{"compound": "Ti2NbAl5", "space_group": "No. 139", "method": "r²SCAN", "E_f [eV per atom]": -0.4}
{"compound": "CeFe3B2", "space_group": "Cmmm", "method": "r²SCAN", "net magnetization [Bohr magnetons per atom]": 0.5}
{"compound": "YSb3S6", "space_group": "No. 11", "method": "derived from G₀W₀@HSE06", "ΔEg (G₀W₀ − HSE06) [eV]": 0.35}
{"compound": "Sr2FeH6", "space_group": "No. 225", "method": "r²SCAN", "shear modulus G [GPa]": 37, "E [GPa]": 92}
{"compound": "Na2GeS3", "space_group": "No. 14", "method": "HSE", "calculated bandgap [eV]": 3.7}
{"compound": "TlTaS3", "space_group": "No. 62", "method": "r2SCAN+rVV10", "atomic volume [Å^3/atom]": 23, "expt.": "volume = 22.97 Å³/atom (diffraction)"}
{"compound": "NaGaO2", "space_group": "Pna21", "method": "r²SCAN", "bulk modulus B0 [GPa]": 82}
{"compound": "Rb2KInF6", "space_group": "Fm-3m", "method": "AFQMC on cohesion (against r2SCAN)", "AFQMC correction to E_coh [eV per atom]": 0.01}